We ran r²SCAN+D3(BJ)-ATM on SnGeSi<sub>4</sub>O<sub>12</sub> in C2, monoclinic and found that its atomic volume is 13 Å3/atom.
When a (010) slab of SnCd<sub>2</sub>O<sub>4</sub> (ca. 10 Å thick) is calculated with GGA-PBE, the theoretical bandgap is 0.5 eV.
We ran GGA-PBE on the zinc-blende AlP (110) surface in F-43m, cubic (11.6 Å thick film) and found that its ionisation energy is 5.7 eV.
We ran GGA-PBE on the AlSc<sub>5</sub>N<sub>6</sub> (100) surface in C2/m, monoclinic (13.4 Å thick film) (remark: doubtful: the gap is so narrow that the bands may be crossed or inverted) and found that its theoretical bandgap is 0.1 eV.
We ran GGA-PBEsol on the Heusler SnFeRu<sub>2</sub> (110) surface (4.3 Å thick film) and found that its density of states N(E) averaged over approximately E<sub>F</sub> ± 0.2 eV is 1.431 states/eV per atom, its degree of spin polarisation around E<sub>F</sub> is 18.05 % and its maximum spin magnetic moment on a single atom is 2.539 μB.
When a sheet of MnCl3 in P3212 (2 layers) is calculated with r²SCAN+rVV10 (remark: not the ground state), the EA is 6.5 eV.
When a neutral interstitial Cu atom in Sn<sub>3</sub>SiGe<sub>4</sub> in P-43m, cubic (32-atom supercell) is calculated with GGA-PBE, the density of states N(E) averaged over approximately E<sub>F</sub> ± 0.4 eV is 0.150 states/eV per atom.
When RbBSe<sub>3</sub> in P2<sub>1</sub>/c, monoclinic is calculated with GGA-PBEsol, the atomic volume is 26 Å3/atom. Experiment gives it a volume of 26.77 Å³/atom (diffraction).
When a (110) slab of AlNi (≈12 Å thick, Al → Fe substitution at the outermost Al sites) is calculated with vdW-DF, the vacuum work function is 4.4 eV.
When the Fe (110) surface in Fm-3m, cubic (4.8 Å thick film) is calculated with MEAM (force field), the surface energy σ is 2.3 J m-2. In experiments on Fe (Im-3m), the mean surface energy is 1.95 J/m².
When the (111) surface of Ag in Fm-3m (12.0 Å film) is calculated with EAM (force field), the surface energy σ is 0.6 J m-2. Experimentally, Ag (Fm-3m) has a mean surface energy of 1.13 J/m².
We ran GGA-PBEsol on a (010) slab of SrBa (thickness ≈ 13 Å, indexed as {110} in the underlying cubic cell) and found that its unit-cell parameter a is 4.792 Å, its unit-cell edge length b is 6.744 Å, its average nearest-neighbor distance is 4.080 Å and its height difference Δz between the highest and lowest atoms is 10.12 Å.
When CuAu<sub>3</sub> in P4/mmm, tetragonal is calculated with GGA-PBEsol, the enthalpy of formation is 0.0 eV/atom. Experimentally, CuAu3 (phase not stated) has a formation enthalpy of -16.1 kJ/mol, or -0.0417 eV/atom (298 K).
When a neutral Zn monovacancy in Zn<sub>2</sub>Ni<sub>2</sub>SbAs in P4mm, tetragonal (24-atom supercell) is calculated with GGA-PBEsol, the density of states N(E) averaged over approximately E<sub>F</sub> ± 0.4 eV is 0.432 states/eV per atom.
When the (11-20) surface of CdZn4Se3Te2 in R3m (4.2 Å film) is calculated with GGA-PBEsol, the average nearest-neighbor distance is 2.450 Å, the film thickness (nucleus to nucleus) is 3.145 Å and the separation of the closest pair of atoms is 2.366 Å.
When Al<sub>2</sub>GaInSeS<sub>5</sub> in Pm, monoclinic is calculated with GGA-PBEsol, the directionally averaged hole effective mass (harmonic mean) is 0.723 mₑ and the energy of mixing ΔE<sub>mix</sub> (reference states: InGaAl<sub>2</sub>Se<sub>6</sub> and InGaAl<sub>2</sub>S<sub>6</sub>, both in space group Pm) is 6.669 meV per atom.
When the rutile VO<sub>2</sub> (100) surface (9.1 Å thick film) is calculated with DFT-LDA (remark: doubtful), the separation of the closest pair of atoms is 1.721 Å.
We ran GGA-PBE on Heusler MnNi2Sb in Fm-3m and found that its density of states N(E) averaged over approximately E<sub>F</sub> ± 0.2 eV is 0.540 states/eV per atom, its average v<sub>F</sub> is 4.609 10⁵ m/s, its degree of spin polarisation around E<sub>F</sub> is -9.58 % and its maximum spin magnetic moment on a single atom is 3.473 μB.
When CoTiSb in R3m, rhombohedral (-2% biaxial strain in the (111) plane, indexed on the ordered cell) is calculated with LAK, the theoretical maximum bandgap in the neighbourhood of the Fermi energy is 1.270 eV and the theoretical occupied-unoccupied gap is 1.270 eV.
We ran GGA-PBEsol on Sn<sub>4</sub>Ni<sub>3</sub> in C2/m, monoclinic and found that its unit-cell parameter a is 12.12 Å, its unit-cell edge length b is 4.033 Å, its lattice parameter c is 5.189 Å, its mass per unit volume is 8.839 g/cm^3, its average nearest-neighbor distance is 2.571 Å and its β (conventional cell) is 105.3 degrees. As measured, it has a = 12.214, b = 4.06, c = 5.219 Å (diffraction, on the paper's own axes) and a density of 8.65 g/cm³ (298 K).
When the (010) surface of PbCd4S5 in C2/m (5.8 Å film) is calculated with GGA-PBEsol, the surface energy σ is 0.8 J m-2.
We ran GGA-PBEsol on the Ga<sub>3</sub>In<sub>3</sub>Sb<sub>2</sub>As<sub>4</sub> (010) surface in Cm, monoclinic (19.2 Å thick film) and found that its ionisation energy is 4.5 eV.
When InAl2AsBi2 in Cm is calculated with r²SCAN, the theoretical bandgap is 0.0 eV.
We ran GGA-PBEsol on the Heusler InCu<sub>2</sub>Sc (110) surface (8.9 Å thick film) and found that its density of states N(E) averaged over approximately E<sub>F</sub> ± 0.2 eV is 0.570 states/eV per atom.